First-principles data

IrV2C [R3m, #160]; r2SCAN+SOC; volume 11.4 Å³/atom
Ga2SeS [Pmn21, #31]; r2SCAN (remark: doubtful: two programs disagree under PBEsol); volume 24.6 Å³/atom
Au2NaCsF8 [Imm2, #44]; PET-MAD-S 1.6 (machine-learned potential); volume 16.9 Å³/atom
stannite Cu2ZnGeS4 [I-42m], +2.4% uniaxial strain along [001]; LDA; volume 17.8 Å³/atom
wurtzite gallium phosphide, at a pressure of 0.5 GPa; WC; volume 20.4 Å³/atom [expt.: GaP (F-43m) at ambient pressure: volume 20.24 Å³/atom (diffraction)]
V3Ru [Cmcm]; r2SCAN+rVV10; volume 13.1 Å³/atom
Sr4Ti3O10 [I4/mmm], -0.5% biaxial strain in the (001) plane; r2SCAN+D3(BJ); volume 12.4 Å³/atom
Zn5S4Te [R3m, #160]; Stillinger-Weber (force field); volume 21.8 Å³/atom
Cd6ZnS7 [R3m]; r2SCAN+rVV10; volume 24.2 Å³/atom
GaRhFeZr [F-43m, #216], +0.75% (001) biaxial strain; BLYP; volume 15.7 Å³/atom
1T-vanadium diselenide; r2SCAN+D3(BJ); volume 20.3 Å³/atom
LiKTe [P-6m2, #187]; r2SCAN; volume 31.9 Å³/atom [expt.: LiKTe (P4/nmm): volume 30.12 Å³/atom (diffraction)]
Cd3BeS3Te [P3m1]; PBEsol; volume 24.1 Å³/atom
Au2Pd [C2/m, #12]; EAM (force field); volume 16.2 Å³/atom
indium oxychloride [Pmmn, #59]; SevenNet-0+D3(BJ) (machine-learned potential); volume 19.9 Å³/atom
HgAu2GeTe4 [I-42m, #121], [100] axis strained uniaxially by -0.5%; PET-MAD-S 1.6 (machine-learned potential); volume 31.7 Å³/atom
KSO4 [P-1, #2]; PBEsol; volume 15.7 Å³/atom [expt.: volume 14.60 Å³/atom (diffraction)]
BaSe [R3m]; SCAN+rVV10; volume 36.1 Å³/atom [expt.: BaSe (Fm-3m): volume 35.94 Å³/atom (diffraction)]
Nb2PdS4Se2 [C2/m, #12], [010] axis strained uniaxially by +1%; r2SCAN+D3(BJ); volume 20.2 Å³/atom
Pb2KRbS3 [Cm, #8]; HSE06; volume 34.1 Å³/atom
MgAs4 [P21/c, #14]; PET-MAD-S 1.6+D3(BJ) (machine-learned potential); volume 22.6 Å³/atom [expt.: MgAs4 (P41212): volume 22.91 Å³/atom (diffraction)]
zinc-blende boron phosphide; r2SCAN+D3(BJ)-ATM; volume 11.6 Å³/atom [expt.: volume 11.68 Å³/atom (diffraction)]
Mg2Cd3S3Se2 [R3m, #160]; PBEsol; volume 25.3 Å³/atom
V2S [P4/nmm, #129]; vdW-DF3-opt1; volume 13.8 Å³/atom